Simulation summary

formula	symmetry	case	functional	result	experiment
Li2TiO3 (lithium metatitanate)	C2/m	-	r2SCAN+U	calculated band gap 3.66 eV	-
K2CuMnCl6	Cmc21	-	r2SCAN+U+rVV10	formation energy -1.62 eV per atom	-
Na3VO2F4	Pc	-	HSE06 hybrid DFT	calculated band gap 4.74 eV	-
IrVCl6	R-3	-	r2SCAN+U	largest atomic moment 1.78 μB; magnetisation 0.00 T; lead of parallel spins over the best other order -1.2 meV per magnetic atom	-
Tl4Ca3F12	R-3m	-	r2SCAN meta-GGA	volume 18.4 Å³ per atom	-
CsBi	P41	-	DFT (PBE)	net magnetic moment 0.00 μB per atom	-
TlBa2Br5	I4/mcm	-	r2SCAN+rVV10	calculated band gap 3.85 eV	-
Re2FeB	Cmcm	-	r2SCAN meta-GGA	formation energy -0.14 eV per atom	-
NaCuTiS3	Pnma	-	r2SCAN meta-GGA	density 3.29 g/cm³; energy above competing phases -17 meV/atom; cohesive energy 4.33 eV/atom	-
ordered Sr0.5Ca0.5FeO3	R32	-	r2SCAN meta-GGA	volume 10.9 Å³ per atom	-
Sb2Te2Se	R-3m	-	HSE06 hybrid DFT	calculated least direct gap 0.15 eV	Sb2Te2Se (alloy, R-3m): band gap = 0.24 eV (300 K, infrared transmission)
PbFCl-type gadolinium oxide bromide	P4/nmm	-	DFT (PBE)	largest atomic moment 6.78 μB; magnetisation 0.00 T; lead of parallel spins over the best other order -7.3 meV per magnetic atom	-
Sr2Mn4GeP3	C2/m	-	r2SCAN meta-GGA	density 4.69 g/cm³; cohesive energy 3.91 eV/atom; states at Fermi level 0.01 per eV per atom	-
SbSBr (antimony sulfide bromide)	Pnma	-	r2SCAN+D4	formation energy -0.51 eV per atom	-
As2O3 (diarsenic trioxide)	P41212	-	r2SCAN+D4	formation energy -1.26 eV per atom	As2O3 (phase not stated): formation enthalpy = -157 kcal/mol (298 K)
Li7Si2B2	R-3m	-	DFT (PBE)	formation energy -0.18 eV per atom	-
kappa-phase Hf9Mo4B	-	-	r2SCAN meta-GGA	density 12.41 g/cm³; energy above competing phases -6 meV/atom; cohesive energy 6.33 eV/atom; states at Fermi level 0.57 per eV per atom	-
Sc6Rh8Pt8Si7	Fm-3m	compare: elements	DFT (PBE)	volume in PBE 15.48 Å³ per atom; formation energy in PBE -1.026 eV per atom	-
Ta3Co2B3Te	C2/m	wavelength: 633, thickness: 10	r2SCAN+rVV10	yellowness b* 2; chroma C* 2; share of sunlight that a flat surface absorbs 47 %; transmittance of daylight through a film 10 nm thick 21 %; width of the hyperbolic range of photon energy 0.00 eV; contrast of the reflectance between polarisations at 633 nm 7 points	-
AgCoF5	C2/c	-	r2SCAN+U	formation energy -1.79 eV per atom	-
spinel CuRh2Se4	-	-	r2SCAN meta-GGA	volume 19.5 Å³ per atom	-
TiSnF8	P-1	-	r2SCAN+rVV10	density 4.16 g/cm³; cohesive energy 4.67 eV/atom	-
CaSc2HfO6	P21	-	r2SCAN meta-GGA	net magnetic moment 0.00 μB per atom	-
C11b moly disilicide	-	-	DFT (PBE)	volume 13.6 Å³ per atom	volume = 13.42 Å³/atom (diffraction)
LaZnH	P4/mmm	-	r2SCAN meta-GGA	volume 17.7 Å³ per atom	-
Cs2TlScF6	I4/m	-	r2SCAN meta-GGA	electronic permittivity by r2SCAN 2.53	-
WSeS (tungsten sulfide selenide)	R-3m	-	r2SCAN+rVV10	calculated band gap 1.26 eV	WSeS (P3m1): optical gap = 1.84 eV (film, 1 layer, photoluminescence band centre)
MnSnSe2Cl	C2/m	-	r2SCAN+rVV10	volume 23.6 Å³ per atom	-
BeCO3 (beryllium carbonate)	P3121	-	DD-r2SCANH	calculated band gap 10.65 eV	-
KPtTlH6	F-43m	-	r2SCAN meta-GGA	net magnetic moment 0.00 μB per atom	-
cubic perovskite barium lithium fluoride	-	-	r2SCAN0	formation energy -3.88 eV per atom	-
ScMnGe	P4/nmm	-	r2SCAN meta-GGA	calculated band gap 0.00 eV	-